Simulation summary

formula & symmetry & method & remark & calculated E$_g$ [eV] & measured \\
\hline
Rb2TeCl4 & I4/mmm & evGW0 & - & 4.88 & - \\
KAgBi2O4 & C2 & HSE06 & - & 2.13 & - \\
K2TeO4 & I4/mmm & r²SCAN & - & 1.92 & - \\
Mg2CdSeS2 & Cmc21 & HSE06 & - & 3.39 & - \\
Na$_5$BaI$_7$ & Cmcm & HSE06 & - & 4.36 & - \\
Ag$_2$HgSiSe$_2$S$_2$ & C2 & G0W0 with spin-orbit coupling & - & 1.46 & - \\
Bi$_2$Zr$_4$O$_{11}$ & C2/c & r²SCAN & - & 3.49 & - \\
LiHoS$_2$ & R$\bar{3}$m & r2SCAN+rVV10 & 4f levels left out & 2.27 & - \\
Ti$_3$GaAl$_2$ & P$\bar{3}$m1 & r²SCAN & - & 0.00 & - \\
BiInSe$_3$ & R$\bar{3}$m & HSE06 & - & 0.88 & BiInSe3 (alloy, R-3m): band gap 0.85 eV (film, optical) \\
ordered Mg$_{0.2}$Cd$_{0.8}$S & P3m1 & HSE06 & - & 2.33 & - \\
CuMg$_2$GaSe$_4$ & I$\bar{4}$2m & HSE06 & - & 2.21 & - \\
NaFeN & P6$_3$mc & HSE06 & - & 2.45 & - \\
YAlC & Cmcm & HSE06 & - & 0.00 & - \\
Y$_2$CuSb$_4$ & C2/m & r2SCAN+rVV10 & - & 0.00 & - \\
Li3TlCl6 & C2/m & HSE06 & - & 3.60 & - \\